Calculations on tetragonal Ni2CuAl (P4/mmm) with PET-OMat-S (machine-learned potential) yield a formation energy per atom of -0.40 eV atom⁻¹. When Ni2CuAl (alloy, Pm-3m) is measured, the formation enthalpy is -155.6 kJ/mol (high-temperature direct reaction calorimetry).
With DFT (PBEsol), we obtain for Nb3GaC2 (P63/mmc) a formation energy per atom of -0.65 eV atom⁻¹.
Calculations on Lu5Se4O (I4/mmm) with SOGGA11 yield a formation energy per atom of -1.75 eV atom⁻¹.
With HSE06 hybrid DFT, we obtain for hexagonal KSrSb (P63/mmc) a formation energy per atom of -0.88 eV atom⁻¹.
Calculations on hexagonal Hf4Si2AsS (P-6m2) with DFT (PBEsol) yield a formation energy per atom of -0.96 eV atom⁻¹.
With SevenNet-0 (machine-learned potential), we obtain for tetragonal Cs2NaNbOCl5 (I4mm) a formation energy per atom of -1.89 eV atom⁻¹.
Calculations on orthorhombic AgTeS2 (Pmn21) with HSE06 hybrid DFT yield a formation energy per atom of 0.02 eV atom⁻¹.
Calculations on AlGa3Te3Se (Cm) with MACE-MPA-0+D3(BJ) (machine-learned potential) yield a formation energy per atom of -0.41 eV atom⁻¹.
With rev-vdW-DF2, we obtain for trigonal Nb2SSeTe2 (P3m1) a formation energy per atom of -0.72 eV atom⁻¹.
With HSE06 hybrid DFT, we obtain for hexagonal K2AgAuS2 (P-6m2) a formation energy per atom of -0.71 eV atom⁻¹.
Calculations on monoclinic Pt2Ge2TeSe (P21) with DFT (PBEsol) yield a formation energy per atom of -0.50 eV atom⁻¹.
With DFT (PBEsol), we obtain for triclinic SrAg2GeS2Se2 (P1) (ordered P1 structure with 56% unlike-atom pairs) a formation energy per atom of -0.70 eV atom⁻¹.
With RPA@PBEsol, we obtain for Fe2B3 (Cmcm) (remark: doubtful: it includes the strain energy of another functional's geometry) a formation energy per atom of -0.12 eV atom⁻¹.
Calculations on tetragonal WZnAl2 (I4/mmm) with r2SCAN meta-GGA yield a formation energy per atom of -0.16 eV atom⁻¹.
Calculations on antifluorite magnesium plumbide with DFT (PBEsol) yield a formation energy per atom of -0.11 eV atom⁻¹. In the lab, Mg2Pb (Fm-3m) shows a formation enthalpy of -52.72 kJ/mol.
With DFT (PBEsol), we obtain for rhombohedral MgIn2CdCl6 (R3) a formation energy per atom of -1.20 eV atom⁻¹.
Calculations on cubic niobium trialuminide (NbAl3) (Pm-3m) with r2SCAN meta-GGA yield a formation energy per atom of -0.32 eV atom⁻¹. Measurements on NbAl3 (I4/mmm) find a formation enthalpy of -28.4 kcal/mol (298 K).
Calculations on TaMo8 (I4/mmm) with SevenNet-0 (machine-learned potential) yield a formation energy per atom of -0.09 eV atom⁻¹.
With r2SCAN meta-GGA, we obtain for orthorhombic Hf3Co2V2Si5 (Pmm2) a formation energy per atom of -0.28 eV atom⁻¹.
Calculations on orthorhombic Ir2Rh4Al3Sn3 (Pmmm) with r2SCAN+SOC (remark: doubtful: it includes the strain energy of another functional's geometry) yield a formation energy per atom of -0.58 eV atom⁻¹.
With DFT (PBEsol), we obtain for InGa2BP4 (P1) a formation energy per atom of -0.13 eV atom⁻¹.
Calculations on trigonal TiMo3S2Te6 (P3m1) with DFT-LDA (remark: doubtful: it includes the strain energy of another functional's geometry) yield a formation energy per atom of -0.50 eV atom⁻¹.
With HSE06 hybrid DFT, we obtain for rhombohedral Zn2SbMn3O8 (R-3m) (remark: not the ground state) a formation energy per atom of -1.67 eV atom⁻¹.
Calculations on trigonal SiSb4Te7 (P-3m1) with r2SCAN+rVV10 yield a formation energy per atom of -0.07 eV atom⁻¹.
Calculations on orthorhombic Hf2Ti2In2AlGa (Pmm2) with DFT (PBEsol) yield a formation energy per atom of -0.33 eV atom⁻¹.
With r2SCAN meta-GGA, we obtain for cubic lithium hexahydridoplatinate(IV) (Li2PtH6) (Fm-3m) a formation energy per atom of -0.43 eV atom⁻¹.
With RPA@PBEsol, we obtain for tetragonal MnCo (P4/mmm) (remark: not the ground state; doubtful: it includes the strain energy of another functional's geometry) a formation energy per atom of 0.10 eV atom⁻¹.
Calculations on tetragonal AlRuNi2C (P4/mmm) with DFT (PBEsol) yield a formation energy per atom of -0.22 eV atom⁻¹.
With WC, we obtain for tetragonal ScZrN2 (P4/mmm) (remark: doubtful: it includes the strain energy of another functional's geometry) a formation energy per atom of -2.29 eV atom⁻¹.
With WC, we obtain for RuInF6 (R-3m) (remark: not the ground state; doubtful: it includes the strain energy of another functional's geometry) a formation energy per atom of -1.82 eV atom⁻¹.
Calculations on rhombohedral Mg2IrZnO6 (R3) with DFT-LDA (remark: doubtful: it includes the strain energy of another functional's geometry) yield a formation energy per atom of -2.06 eV atom⁻¹.
With r2SCAN meta-GGA, we obtain for orthorhombic MnFeCo3Ni3 (Cmmm) (remark: doubtful: it includes the strain energy of another functional's geometry) a formation energy per atom of -0.06 eV atom⁻¹.